Relaxed structures from a DFT study of C on Se's site in As2Se3 (P21/c)

They can include metastable forms and reference structures, such as a clean host or a free molecule. Learned potentials proposed many of the starting structures, and made any amorphous part.

A periodic cell (As24CSe35, charge +2), relaxed in r2SCAN+rVV10 with forces of up to 0.12 eV/Å left:
60
Lattice="0 9.9959 0 0.1042 0 12.0943 12.9675 0 0.0064" pbc="T T T"
As 12.527 6.576 0.115
As 3.692 6.688 0.157
As 8.032 6.711 0.154
Se 0.146 8.726 1.089
Se 8.698 8.782 1.145
Se 4.067 8.797 1.313
Se 1.944 1.963 1.474
Se 6.294 2 1.486
Se 10.571 2.031 1.507
Se 10.929 5.805 1.786
Se 2.196 5.838 1.9
Se 6.434 5.981 1.852
As 10.367 7.972 2.646
As 1.742 8.069 2.731
As 5.869 8.097 2.852
As 0.538 2.999 3.18
As 4.872 3.016 3.192
As 9.209 3.105 3.233
Se 4.292 0.906 4.214
Se 12.888 0.905 4.187
Se 8.64 0.983 4.212
Se 9.209 6.981 4.588
Se 4.568 7.079 4.633
Se 2.115 3.785 4.839
Se 13.005 6.889 4.808
Se 6.41 3.837 4.87
Se 10.783 3.866 4.938
As 10.983 8.287 5.521
As 2.746 1.75 5.915
As 7.122 1.81 5.922
As 11.399 1.785 5.919
As 1.581 8.136 6.232
As 5.965 8.337 6.21
Se 6.755 6.287 7.176
Se 2.251 6.128 7.267
Se 4.153 2.947 7.519
Se 8.508 3.029 7.534
Se 12.828 2.975 7.524
C 11.029 8.031 7.491
Se 4.41 9.048 7.931
Se 9.384 8.975 8.043
Se 12.785 8.988 7.973
As 11.993 6.79 8.736
As 3.891 6.889 8.891
As 8.288 6.913 8.899
As 2.789 1.899 9.249
As 7.105 1.975 9.231
As 11.391 1.984 9.226
Se 2.162 4 10.245
Se 6.481 4.064 10.245
Se 10.843 4.082 10.263
Se 6.831 7.93 10.544
Se 2.434 7.859 10.593
Se 11.081 7.784 10.717
Se 4.37 1.145 10.92
Se 12.925 1.128 10.899
Se 8.666 1.188 10.91
As 0.638 3.151 11.956
As 4.98 3.199 11.974
As 9.286 3.227 11.978

A periodic cell (As24CSe35, charge +1, atomic moments summing to 0.6 μB), relaxed in r2SCAN+rVV10 with forces of up to 0.20 eV/Å left:
60
Lattice="0 9.9959 0 0.1042 0 12.0943 12.9675 0 0.0064" pbc="T T T"
As 12.524 6.594 0.092
As 3.772 6.66 0.15
As 8.024 6.682 0.168
Se 0.176 8.709 1.099
Se 8.7 8.757 1.14
Se 4.271 8.753 1.243
Se 1.941 1.968 1.472
Se 6.293 2.002 1.496
Se 10.579 2.056 1.507
Se 10.943 5.801 1.779
Se 2.25 5.828 1.908
Se 6.524 5.896 1.917
As 10.369 7.957 2.658
As 1.765 8.023 2.761
As 5.959 8.035 2.868
As 0.548 3.021 3.181
As 4.864 3.006 3.204
As 9.209 3.163 3.221
Se 4.281 0.897 4.218
Se 12.873 0.929 4.179
Se 8.657 1.03 4.194
Se 4.614 7.048 4.642
Se 9.151 7 4.567
Se 0.129 6.992 4.696
Se 2.108 3.799 4.86
Se 6.407 3.825 4.882
Se 10.779 3.894 4.941
As 10.895 8.346 5.56
As 2.738 1.748 5.917
As 7.129 1.795 5.924
As 11.39 1.801 5.914
As 1.732 8.13 6.092
As 6.003 8.304 6.226
Se 6.739 6.233 7.194
Se 2.2 6.153 7.284
Se 4.153 2.933 7.524
Se 8.512 3.016 7.54
Se 12.821 2.976 7.532
C 10.827 8.126 7.514
Se 12.695 9.056 7.831
Se 4.43 9.02 7.938
Se 9.187 8.964 8.145
As 11.928 6.907 8.623
As 3.876 6.865 8.887
As 8.186 6.874 8.978
As 2.775 1.891 9.248
As 11.407 1.947 9.233
As 7.115 1.966 9.246
Se 2.172 4 10.243
Se 6.468 4.064 10.236
Se 10.853 4.06 10.252
Se 2.466 7.842 10.625
Se 6.726 7.889 10.635
Se 11.099 7.807 10.701
Se 4.355 1.144 10.925
Se 12.946 1.125 10.911
Se 8.667 1.193 10.931
As 0.638 3.164 11.954
As 4.983 3.195 11.975
As 9.304 3.252 11.968

A periodic cell (As24CSe35, charge +2), relaxed in r2SCAN+rVV10 with forces of up to 0.14 eV/Å left:
60
Lattice="0 9.9959 0 0.1042 0 12.0943 12.9675 0 0.0064" pbc="T T T"
As 8.124 6.686 0.101
As 12.45 6.801 0.089
As 3.789 6.712 0.167
Se 8.723 8.768 1.126
Se 4.419 8.769 1.196
Se 0.094 8.859 1.16
Se 6.306 1.929 1.517
Se 1.958 1.977 1.499
Se 10.626 1.997 1.526
Se 2.163 5.898 1.806
Se 6.575 5.858 1.801
Se 10.929 5.903 1.792
As 10.357 8.042 2.745
As 1.639 8.024 2.831
As 5.968 7.957 2.847
As 4.868 2.98 3.172
As 9.243 3.025 3.233
As 0.578 3.059 3.194
Se 4.268 0.887 4.219
Se 8.472 0.895 4.248
Se 12.885 0.966 4.231
Se 0.111 7.023 4.487
Se 4.501 6.976 4.543
Se 8.994 7.145 4.631
Se 6.422 3.841 4.826
Se 2.143 3.822 4.869
Se 10.743 3.923 4.901
As 9.911 9.042 5.733
As 2.765 1.772 5.929
As 11.434 1.903 5.946
As 6.965 1.858 6.012
As 5.888 8.207 6.125
As 1.285 8.249 6.197
Se 6.593 6.174 7.154
Se 1.866 6.228 7.432
Se 4.179 2.992 7.52
Se 8.456 3.036 7.534
Se 12.848 2.991 7.571
Se 12.429 8.965 7.705
Se 4.315 9.035 7.801
Se 8.703 9.211 7.81
As 8.243 6.966 8.705
As 3.846 7.001 8.943
C 12.262 7.59 8.983
As 0.097 5.947 9.058
As 2.893 1.872 9.27
As 7.09 1.969 9.275
As 11.381 2.006 9.272
Se 2.382 3.962 10.332
Se 6.531 4.072 10.297
Se 10.744 4.091 10.323
Se 6.868 7.869 10.511
Se 11.123 8 10.465
Se 2.567 8.029 10.666
Se 4.482 1.087 10.915
Se 8.668 1.134 10.912
Se 12.97 1.172 10.89
As 0.711 3.187 11.955
As 5.023 3.152 11.992
As 9.256 3.169 12.019

A periodic cell (As48CSe71, charge +1, atomic moments summing to 0.6 μB), relaxed in r2SCAN+rVV10 with forces of up to 0.11 eV/Å left:
120
Lattice="0.1042 9.9959 12.0943 -0.1042 9.9959 -12.0943 -12.9675 9.9959 -0.0064" pbc="T T T"
Se -2.515 12.057 -10.593
Se -6.506 15.889 -10.252
As -11.421 18.045 -9.278
As -3.894 13.097 -8.85
Se -0.203 10.923 -7.903
Se -4.477 10.961 -7.898
Se -12.804 17.043 -7.533
Se -8.457 17.037 -7.511
Se -6.667 13.819 -7.231
Se -2.321 13.855 -7.15
As -6.008 11.772 -6.178
As -1.683 11.77 -6.155
As -10.325 21.753 -6.176
As -11.391 18.271 -5.951
As -2.787 8.282 -5.928
As -7.072 18.275 -5.924
Se -2.146 6.219 -4.897
Se -10.75 16.211 -4.896
Se -6.403 16.227 -4.871
Se -8.965 12.982 -4.582
Se -4.628 13.006 -4.573
Se -0.275 13.008 -4.584
Se -8.913 22.968 -4.59
Se -4.306 9.12 -4.205
Se -12.903 19.109 -4.232
Se -8.561 19.094 -4.183
Se -3.942 18.969 -4.032
As -1.177 17.007 -3.435
As -0.538 6.985 -3.262
As -4.896 6.992 -3.23
As -9.184 16.963 -3.217
As -4.883 16.89 -3.139
As -10.377 11.973 -2.863
As -6.048 11.992 -2.865
As -1.684 11.987 -2.87
As -10.321 21.962 -2.859
As -5.996 21.983 -2.85
Se -10.997 14.08 -1.873
Se -6.665 14.099 -1.864
Se -2.276 14.096 -1.871
Se -10.902 24.077 -1.853
Se -2.313 4.136 -1.847
Se -6.344 7.977 -1.514
Se -1.928 7.99 -1.52
Se -10.591 17.98 -1.491
Se -6.246 17.953 -1.455
Se -2.068 17.916 -1.378
Se -0.185 1.192 -1.205
Se -8.798 11.187 -1.203
Se -4.45 11.214 -1.221
Se -0.107 11.192 -1.21
Se -8.739 21.185 -1.196
Se -4.422 21.216 -1.173
As -3.819 13.26 -0.158
As -3.805 3.282 -0.108
As -12.502 13.225 -0.139
As -8.164 13.234 -0.137
As -12.434 23.227 -0.145
As -8.116 23.234 -0.128
As -0.504 6.745 0.024
As -4.954 6.72 0.061
As -9.219 16.735 0.114
As -0.564 16.674 0.129
As -9.182 26.741 0.149
As -4.871 16.728 0.179
Se -4.301 8.776 1.098
Se -12.88 18.797 1.136
Se -12.91 28.76 1.133
Se -8.528 8.812 1.185
Se -8.609 18.792 1.191
Se -4.241 18.8 1.2
Se -6.745 12.013 1.446
Se -2.428 12.026 1.437
Se -11.09 12.006 1.455
Se -11.045 22.003 1.459
Se -6.712 22.003 1.468
Se -2.042 5.858 1.706
Se -10.734 15.898 1.848
Se -6.418 15.918 1.886
Se -2.071 15.887 1.88
Se -10.69 25.913 1.871
As -2.653 7.973 2.633
As -6.942 8.024 2.84
As -11.298 18.053 2.782
As -7.001 18.044 2.85
As -2.646 18.027 2.851
As -12.462 13.034 3.199
As -8.141 13.01 3.186
As -3.843 13.041 3.159
As -12.446 23.043 3.174
As -8.126 23.015 3.191
Se -8.729 10.898 4.185
Se -4.408 10.923 4.16
Se -0.109 10.946 4.169
Se -8.724 20.905 4.198
Se -3.84 6.979 4.555
Se -12.659 16.914 4.626
Se -8.407 17.04 4.581
Se -4.084 17.054 4.572
Se -10.853 13.807 4.847
Se -6.558 13.797 4.843
Se -2.264 13.846 4.812
Se -10.865 23.811 4.842
As -2.121 8.354 5.515
As -5.902 11.755 5.902
As -1.639 11.801 5.879
As -10.256 21.761 5.907
As -11.136 18.067 6.079
As -7.011 18.27 6.183
Se -6.364 16.204 7.2
Se -10.805 16.141 7.364
C -2.16 8.183 7.461
Se -4.511 13.005 7.501
Se -0.232 13.005 7.495
Se -0.339 9.149 7.799
Se -8.575 19.07 7.894
As -9.103 16.952 8.926
As -1.649 12.012 9.232
Se -6.52 14.096 10.228
Se -10.519 17.933 10.651

A periodic cell (As48CSe71, charge +2), relaxed in r2SCAN+rVV10:
120
Lattice="0.1042 9.9959 12.0943 -0.1042 9.9959 -12.0943 -12.9675 9.9959 -0.0064" pbc="T T T"
Se -2.529 12.052 -10.595
Se -6.473 15.897 -10.233
As -11.419 18.044 -9.273
As -3.904 13.103 -8.863
Se -0.188 10.914 -7.897
Se -4.489 10.974 -7.892
Se -12.808 17.047 -7.535
Se -8.438 17.059 -7.529
Se -6.726 13.811 -7.231
Se -2.336 13.844 -7.153
As -6.017 11.78 -6.176
As -1.679 11.763 -6.162
As -10.328 21.782 -6.189
As -11.384 18.281 -5.972
As -7.042 18.312 -5.968
As -2.809 8.296 -5.913
Se -10.708 16.21 -4.958
Se -2.148 6.231 -4.898
Se -6.306 16.267 -4.939
Se -8.979 12.972 -4.596
Se -4.625 13.015 -4.584
Se -0.277 13.01 -4.584
Se -8.935 23.003 -4.584
Se -4.321 9.114 -4.181
Se -12.888 19.108 -4.248
Se -8.537 19.101 -4.226
Se -3.759 18.985 -4.048
As -0.523 6.985 -3.278
As -9.132 16.949 -3.3
As -1.129 16.864 -3.308
As -4.891 6.985 -3.198
As -4.797 16.91 -3.199
As -10.363 11.969 -2.858
As -6.036 11.995 -2.873
As -1.681 11.979 -2.88
As -10.337 21.964 -2.865
As -6.01 21.99 -2.859
Se -10.991 14.075 -1.872
Se -6.632 14.105 -1.869
Se -2.263 14.089 -1.868
Se -2.313 4.136 -1.84
Se -10.906 24.069 -1.839
Se -10.561 17.96 -1.573
Se -6.325 7.979 -1.483
Se -1.87 7.993 -1.507
Se -6.194 17.967 -1.527
Se -2.077 17.852 -1.337
Se -0.216 1.186 -1.2
Se -8.787 11.197 -1.193
Se -4.454 11.21 -1.214
Se -0.127 11.179 -1.202
Se -8.763 21.172 -1.194
Se -4.448 21.211 -1.177
As -3.816 13.251 -0.155
As -3.818 3.273 -0.115
As -12.495 13.207 -0.144
As -8.13 13.239 -0.143
As -12.445 23.215 -0.146
As -8.128 23.216 -0.127
As -0.412 6.744 -0.001
As -9.201 16.708 0.003
As -4.923 6.718 0.078
As -0.555 16.642 0.201
As -4.857 16.759 0.17
As -9.186 26.722 0.155
Se -4.221 8.771 1.095
Se -12.684 18.788 1.102
Se -12.898 28.756 1.127
Se -8.53 8.804 1.165
Se -4.232 18.826 1.193
Se -8.911 18.776 1.333
Se -11.09 11.979 1.447
Se -6.721 12.014 1.445
Se -2.421 12.022 1.439
Se -11.054 22.001 1.467
Se -6.732 21.978 1.47
Se -1.95 5.858 1.667
Se -10.673 15.787 1.739
Se -6.491 15.969 1.822
Se -2.103 15.892 1.926
Se -10.706 25.906 1.873
As -2.564 7.964 2.613
As -11.024 18.003 2.642
As -6.938 8.043 2.817
As -7.052 18.039 2.889
As -2.663 18.047 2.874
As -12.472 13.014 3.176
As -8.118 13.026 3.175
As -3.831 13.039 3.16
As -12.475 23.022 3.174
As -8.161 22.987 3.179
Se -8.713 10.923 4.189
Se -4.385 10.927 4.18
Se -0.131 10.921 4.177
Se -8.738 20.877 4.209
Se -3.729 6.941 4.532
Se -8.385 17.014 4.623
Se -4.121 17.079 4.578
Se -10.869 13.819 4.812
Se -6.55 13.821 4.841
Se -2.266 13.847 4.827
Se -10.9 23.796 4.841
Se -0.056 6.774 5.015
As -1.963 8.247 5.519
As -5.895 11.78 5.897
As -1.647 11.802 5.886
As -10.288 21.753 5.907
As -11.449 18.133 6.248
As -6.996 18.29 6.225
Se -6.351 16.21 7.214
Se -10.75 16.177 7.345
C -1.992 8.082 7.515
Se -4.512 13.02 7.509
Se -0.23 12.998 7.502
Se -8.573 19.093 7.906
Se -0.252 9.059 7.999
As -9.059 16.964 8.927
As -1.665 12.025 9.228
Se -6.523 14.091 10.245
Se -10.509 17.908 10.639

A periodic cell (As48CSe71, charge +1, atomic moments summing to 0.6 μB), relaxed in r2SCAN+rVV10:
120
Lattice="0.1042 9.9959 12.0943 -0.1042 9.9959 -12.0943 -12.9675 9.9959 -0.0064" pbc="T T T"
Se -2.511 12.061 -10.592
Se -6.512 15.894 -10.255
As -11.421 18.042 -9.273
As -3.888 13.112 -8.856
Se -0.19 10.938 -7.892
Se -4.478 10.978 -7.898
Se -12.804 17.035 -7.534
Se -8.457 17.039 -7.509
Se -6.694 13.827 -7.227
Se -2.326 13.876 -7.147
As -6.016 11.782 -6.184
As -1.684 11.788 -6.159
As -10.331 21.759 -6.177
As -2.782 8.277 -5.921
As -11.395 18.262 -5.946
As -7.068 18.274 -5.92
Se -2.129 6.216 -4.897
Se -10.744 16.203 -4.902
Se -6.373 16.229 -4.878
Se -8.969 12.983 -4.589
Se -4.635 13.009 -4.572
Se -0.278 13.015 -4.575
Se -8.919 22.97 -4.585
Se -4.309 9.102 -4.203
Se -12.904 19.098 -4.227
Se -8.575 19.084 -4.192
Se -3.937 18.982 -3.997
As -1.178 17 -3.44
As -4.896 6.978 -3.222
As -0.535 6.977 -3.249
As -9.185 16.955 -3.219
As -4.874 16.893 -3.126
As -10.371 11.971 -2.868
As -6.047 11.986 -2.866
As -1.682 11.983 -2.867
As -10.327 21.962 -2.859
As -5.995 21.976 -2.853
Se -10.979 14.078 -1.867
Se -6.656 14.092 -1.856
Se -2.264 14.093 -1.862
Se -2.298 4.122 -1.847
Se -10.905 24.076 -1.848
Se -6.334 7.979 -1.512
Se -1.929 7.987 -1.518
Se -6.287 17.921 -1.452
Se -10.586 17.975 -1.493
Se -2.051 17.906 -1.379
Se -0.177 1.182 -1.21
Se -8.812 11.182 -1.193
Se -4.462 11.209 -1.209
Se -0.123 11.188 -1.193
Se -8.761 21.177 -1.185
Se -4.43 21.207 -1.17
As -3.816 13.256 -0.163
As -3.801 3.274 -0.117
As -12.495 13.219 -0.148
As -8.164 13.229 -0.139
As -12.438 23.228 -0.145
As -8.122 23.228 -0.133
As -0.503 6.745 0.03
As -4.946 6.72 0.066
As -9.209 16.738 0.114
As -0.544 16.672 0.133
As -9.196 26.741 0.145
As -4.872 16.727 0.18
Se -4.274 8.776 1.093
Se -12.862 18.792 1.132
Se -12.885 28.763 1.12
Se -8.532 8.811 1.177
Se -8.608 18.799 1.189
Se -4.238 18.8 1.194
Se -6.742 12.013 1.447
Se -2.423 12.034 1.438
Se -11.087 12.005 1.455
Se -11.046 22.01 1.461
Se -6.716 22.013 1.474
Se -2.045 5.849 1.702
Se -10.736 15.899 1.839
Se -6.423 15.913 1.875
Se -2.068 15.89 1.871
Se -10.707 25.91 1.863
As -2.64 7.964 2.641
As -6.953 8.027 2.838
As -11.288 18.046 2.78
As -7 18.041 2.849
As -2.647 18.027 2.852
As -12.457 13.043 3.193
As -8.144 13.018 3.178
As -3.838 13.059 3.151
As -12.452 23.05 3.167
As -8.14 23.025 3.184
Se -8.723 10.91 4.192
Se -4.39 10.944 4.162
Se -0.104 10.952 4.17
Se -8.736 20.915 4.193
Se -3.839 6.971 4.553
Se -12.682 16.946 4.611
Se -8.404 17.02 4.578
Se -4.076 17.05 4.572
Se -6.571 13.81 4.843
Se -2.273 13.86 4.819
Se -10.891 23.818 4.848
Se -10.868 13.815 4.857
As -2.131 8.353 5.522
As -5.9 11.767 5.893
As -1.634 11.813 5.874
As -10.265 21.767 5.901
As -11.138 18.065 6.068
As -7.012 18.257 6.185
Se -6.358 16.194 7.2
Se -10.806 16.143 7.359
C -2.166 8.184 7.471
Se -4.51 13.003 7.501
Se -0.226 13.01 7.496
Se -0.347 9.143 7.796
Se -8.578 19.064 7.888
As -9.112 16.952 8.924
As -1.639 12 9.224
Se -6.507 14.087 10.239
Se -10.52 17.939 10.639

A periodic cell (As48CSe71, charge +2), relaxed in r2SCAN+rVV10 with forces of up to 0.17 eV/Å left:
120
Lattice="0.1042 9.9959 12.0943 -0.1042 9.9959 -12.0943 -12.9675 9.9959 -0.0064" pbc="T T T"
Se -2.494 12.076 -10.592
Se -6.499 15.861 -10.239
As -11.404 18.044 -9.276
As -3.906 13.085 -8.857
Se -4.475 10.942 -7.902
Se -0.19 10.937 -7.903
Se -12.813 17.037 -7.557
Se -8.552 16.997 -7.542
Se -6.657 13.792 -7.21
Se -2.331 13.844 -7.154
As -5.995 11.744 -6.166
As -1.718 11.743 -6.174
As -10.347 21.763 -6.166
As -2.768 8.253 -5.955
As -7.197 18.265 -5.953
As -11.435 18.271 -5.938
Se -2.145 6.198 -4.9
Se -10.786 16.208 -4.898
Se -6.478 16.227 -4.927
Se -0.288 12.894 -4.562
Se -8.928 13.009 -4.578
Se -4.609 12.984 -4.565
Se -8.939 23.003 -4.572
Se -4.301 19.25 -4.279
Se -4.294 9.079 -4.231
Se -12.948 19.083 -4.207
Se -8.655 19.096 -4.193
As -4.799 17.008 -3.401
As -4.857 6.956 -3.228
As -0.557 6.958 -3.23
As -0.069 15.965 -3.24
As -9.228 16.967 -3.21
C -0.665 17.69 -3.166
As -10.342 12.007 -2.855
As -6.034 11.96 -2.86
As -1.724 11.952 -2.826
As -10.272 21.919 -2.814
As -6.042 21.995 -2.783
Se -6.59 14.082 -1.86
Se -2.338 4.183 -1.827
Se -10.929 14.12 -1.848
Se -2.352 14.052 -1.79
Se -10.786 24.025 -1.764
Se -1.841 18.066 -1.702
Se -6.121 17.949 -1.595
Se -6.275 7.957 -1.494
Se -1.953 7.97 -1.482
Se -10.627 17.963 -1.464
Se -0.159 1.262 -1.19
Se -4.48 11.129 -1.194
Se -8.773 11.206 -1.192
Se -0.102 11.186 -1.192
Se -8.697 21.135 -1.159
Se -4.413 21.227 -1.171
As -3.814 3.287 -0.088
As -3.858 13.16 -0.102
As -12.451 13.292 -0.123
As -8.123 13.26 -0.149
As -12.426 23.216 -0.124
As -8.112 23.188 -0.064
As -0.472 16.807 0.034
As -4.898 6.712 0.117
As -0.554 6.738 0.105
As -9.238 16.72 0.129
As -4.767 16.74 0.07
As -9.139 26.737 0.162
Se -4.13 18.805 1.093
Se -12.846 28.851 1.127
Se -8.492 8.804 1.185
Se -4.242 8.768 1.167
Se -12.896 18.79 1.17
Se -8.564 18.769 1.167
Se -2.411 11.93 1.489
Se -11.073 12.047 1.474
Se -6.757 11.997 1.461
Se -11.063 21.976 1.487
Se -6.681 21.968 1.511
Se -1.972 15.931 1.74
Se -6.321 15.902 1.761
Se -10.726 25.913 1.82
Se -2.052 5.867 1.853
Se -10.738 15.89 1.875
As -2.604 8.01 2.768
As -6.957 18.004 2.791
As -2.583 18.032 2.792
As -6.962 7.98 2.868
As -11.345 18.013 2.858
As -3.824 12.898 3.198
As -8.165 13.027 3.17
As -12.462 13.063 3.214
As -12.441 23.022 3.198
As -8.106 22.986 3.212
Se -8.728 10.92 4.199
Se -0.122 10.938 4.241
Se -8.727 20.88 4.216
Se -4.612 10.796 4.271
Se -8.346 16.982 4.524
Se -4.028 17.029 4.496
Se -12.821 17.047 4.569
Se -3.997 7.131 4.654
Se -6.559 13.84 4.815
Se -2.341 13.851 4.824
Se -10.859 23.807 4.845
Se -10.862 13.822 4.88
As -3.107 9.081 5.677
As -10.219 21.77 5.926
As -6.11 11.863 6.046
As -1.579 11.889 5.952
As -6.963 18.199 6.14
As -11.517 18.296 6.183
Se -6.356 16.162 7.223
Se -10.987 16.254 7.404
Se -4.605 13.045 7.538
Se -0.182 13.082 7.537
Se -8.552 19.07 7.808
Se -0.103 9.189 7.854
As -9.067 17.049 8.964
As -1.621 12.081 9.258
Se -6.538 14.11 10.305
Se -10.394 18.052 10.673

A periodic cell (As24CSe35, charge +2), relaxed in r2SCAN+rVV10 with forces of up to 0.13 eV/Å left:
60
Lattice="0 9.9959 0 0.1042 0 12.0943 12.9675 0 0.0064" pbc="T T T"
As 3.814 6.47 0.102
As 8.146 6.742 0.207
Se 0.282 8.792 1.048
Se 8.734 8.855 1.161
Se 4.098 8.622 1.33
Se 1.88 1.964 1.45
Se 6.254 1.887 1.471
Se 10.558 2.119 1.473
Se 2.205 5.707 1.78
Se 10.963 5.992 1.792
Se 6.632 5.903 1.936
As 1.95 7.974 2.562
As 10.376 8.128 2.79
As 5.969 7.996 2.898
As 4.789 2.891 3.151
As 0.466 2.973 3.151
As 9.185 3.178 3.197
Se 4.152 0.812 4.206
Se 12.823 0.915 4.229
Se 8.629 1.029 4.152
Se 4.631 6.937 4.609
Se 9.031 7.09 4.58
Se 2.056 3.769 4.797
Se 6.28 3.738 4.85
Se 10.754 3.929 4.907
Se 12.732 7.108 5.474
As 2.623 1.729 5.9
As 7.067 1.729 5.88
As 11.384 1.87 5.957
As 6.044 8.164 6.179
As 10.096 8.597 6.184
As 1.961 8.222 6.441
C 11.589 7.541 6.841
Se 6.661 6.077 7.203
Se 2.486 6.02 7.259
Se 4.106 2.835 7.507
Se 8.423 2.963 7.502
Se 12.803 3.105 7.53
Se 4.394 8.944 7.848
Se 8.692 8.987 8.055
Se 0.756 9.243 8.266
As 12.42 7.224 8.602
As 4.083 6.763 8.899
As 8.145 6.8 8.955
As 7.061 1.927 9.234
As 11.368 2.05 9.202
As 2.697 1.896 9.264
Se 2.173 4.029 10.249
Se 6.415 4.012 10.245
Se 10.785 4.153 10.219
Se 11.104 8.071 10.485
Se 2.585 7.705 10.602
Se 6.76 7.862 10.681
Se 4.271 1.065 10.91
Se 8.668 1.213 10.893
Se 12.845 1.204 10.917
As 0.614 3.226 11.943
As 9.256 3.292 11.926
As 4.946 3.094 11.968
As 12.525 6.768 12.078

A periodic cell (As24CSe35, charge +2), relaxed in r2SCAN+rVV10:
60
Lattice="0 9.9959 0 0.1042 0 12.0943 12.9675 0 0.0064" pbc="T T T"
As 12.451 6.756 0.039
As 9.208 3.32 0.065
As 3.742 6.654 0.135
As 8.133 6.753 0.145
Se 0.115 8.789 1.103
Se 4.43 8.691 1.186
Se 8.761 8.794 1.213
Se 1.941 1.96 1.417
Se 6.336 1.883 1.49
Se 10.7 2.126 1.567
Se 2.179 5.824 1.828
Se 6.657 5.827 1.848
Se 10.932 5.894 1.807
As 1.635 7.956 2.807
As 10.407 8.016 2.829
As 5.981 7.902 2.858
As 0.57 2.949 3.194
As 4.89 2.892 3.188
As 9.423 3.226 3.315
Se 12.872 0.757 4.072
Se 4.306 0.76 4.168
Se 9.049 0.953 4.361
Se 4.582 6.854 4.551
Se 0.251 6.987 4.585
Se 9.119 7.015 4.656
Se 2.125 3.653 4.912
Se 6.497 3.657 4.851
Se 11.11 3.768 4.972
As 11.188 1.408 5.661
As 2.842 1.606 5.922
As 7.069 1.597 5.879
As 5.966 8.09 6.145
As 1.764 8.19 6.135
As 10.436 8.337 6.23
Se 2.34 6.122 7.206
Se 6.605 6.081 7.253
Se 10.311 5.316 7.393
C 11.115 6.895 7.386
Se 4.292 2.802 7.518
Se 8.365 2.76 7.547
Se 4.487 8.984 7.876
Se 8.767 9.025 7.891
Se 0.387 9.212 7.862
As 12.509 7.107 8.713
As 3.891 6.876 8.899
As 8.158 6.915 8.9
As 2.846 1.873 9.269
As 7.117 1.789 9.371
As 11.088 2.169 9.441
Se 2.283 4.017 10.228
Se 6.579 3.926 10.293
Se 10.696 4.329 10.418
Se 11.153 8.017 10.546
Se 2.494 7.912 10.619
Se 6.798 7.958 10.642
Se 9.159 1.234 10.799
Se 12.827 1.282 10.844
Se 4.362 1.055 10.956
As 0.705 3.278 11.929
As 5.018 3.122 11.996

A periodic cell (As24CSe35, charge +2), relaxed in HSE06 with forces of up to 0.12 eV/Å left:
60
Lattice="0 9.9959 0 0.1042 0 12.0943 12.9675 0 0.0064" pbc="T T T"
As 3.708 6.645 0.071
As 12.553 6.573 0.087
As 8.056 6.702 0.173
Se 0.232 8.703 1.031
Se 8.755 8.744 1.161
Se 3.962 8.744 1.326
Se 1.894 1.981 1.476
Se 6.283 2.006 1.485
Se 10.553 2.081 1.501
Se 2.237 5.791 1.805
Se 11.005 5.817 1.782
Se 6.408 6.015 1.83
As 1.884 8.029 2.626
As 10.431 7.955 2.658
As 5.837 8.094 2.847
As 0.513 3 3.192
As 4.87 3 3.191
As 9.199 3.146 3.224
Se 4.29 0.914 4.231
Se 12.846 0.932 4.207
Se 8.649 1.042 4.212
Se 9.26 6.99 4.571
Se 4.596 7.097 4.642
Se 2.102 3.767 4.828
Se 6.393 3.819 4.864
Se 10.757 3.874 4.935
Se 12.925 6.852 4.968
As 11.017 8.273 5.561
As 2.737 1.757 5.915
As 7.121 1.813 5.917
As 11.36 1.802 5.92
As 5.989 8.337 6.219
As 1.492 8.19 6.257
Se 2.233 6.186 7.248
Se 6.775 6.288 7.161
Se 4.121 2.943 7.523
Se 8.481 3.022 7.539
Se 12.793 2.968 7.522
C 11.014 8.039 7.537
Se 4.451 9.029 7.933
Se 12.745 8.984 8.019
Se 9.369 8.937 8.103
As 11.966 6.787 8.741
As 3.907 6.87 8.834
As 8.299 6.88 8.894
As 7.112 1.979 9.249
As 11.376 2.006 9.229
As 2.78 1.927 9.268
Se 2.163 4.013 10.27
Se 6.489 4.058 10.256
Se 10.844 4.09 10.271
Se 2.463 7.817 10.54
Se 6.884 7.891 10.558
Se 11.068 7.753 10.73
Se 4.363 1.169 10.918
Se 8.675 1.216 10.917
Se 12.901 1.158 10.895
As 0.62 3.164 11.949
As 5.003 3.199 11.969
As 9.284 3.254 11.969

A periodic cell (As24CSe35, charge +1, net moment 1 μB), relaxed in HSE06 with forces of up to 0.12 eV/Å left:
60
Lattice="0 9.9959 0 0.1042 0 12.0943 12.9675 0 0.0064" pbc="T T T"
As 12.52 6.595 0.071
As 3.772 6.671 0.179
As 8.031 6.68 0.172
Se 0.167 8.692 1.076
Se 8.696 8.745 1.143
Se 4.28 8.746 1.251
Se 1.915 1.998 1.487
Se 6.273 2.028 1.496
Se 10.566 2.086 1.512
Se 10.952 5.829 1.756
Se 2.239 5.862 1.906
Se 6.517 5.926 1.906
As 10.373 7.962 2.645
As 1.714 8.029 2.778
As 5.952 8.048 2.863
As 0.546 3.043 3.199
As 4.868 3.02 3.208
As 9.214 3.153 3.235
Se 4.286 0.925 4.222
Se 8.656 1.037 4.206
Se 12.873 0.963 4.198
Se 9.204 7.003 4.543
Se 4.628 7.059 4.637
Se 0.196 7.02 4.66
Se 2.118 3.792 4.863
Se 6.409 3.818 4.878
Se 10.772 3.895 4.934
As 10.902 8.361 5.556
As 2.747 1.751 5.911
As 7.117 1.796 5.911
As 11.379 1.813 5.911
As 1.765 8.11 6.107
As 5.997 8.271 6.234
Se 6.743 6.225 7.204
Se 2.179 6.145 7.315
Se 4.147 2.911 7.526
Se 8.482 2.985 7.542
Se 12.802 2.956 7.531
C 10.825 8.123 7.493
Se 12.663 9.052 7.801
Se 4.425 8.98 7.931
Se 9.19 8.929 8.145
As 11.916 6.918 8.616
As 3.866 6.849 8.895
As 8.205 6.865 8.976
As 11.403 1.955 9.24
As 2.784 1.895 9.251
As 7.113 1.953 9.257
Se 2.178 3.981 10.259
Se 6.469 4.029 10.256
Se 10.856 4.05 10.27
Se 2.494 7.827 10.639
Se 6.756 7.856 10.624
Se 11.093 7.804 10.688
Se 4.352 1.144 10.918
Se 12.948 1.141 10.901
Se 8.679 1.208 10.928
As 0.637 3.164 11.951
As 4.971 3.184 11.969
As 9.301 3.256 11.966
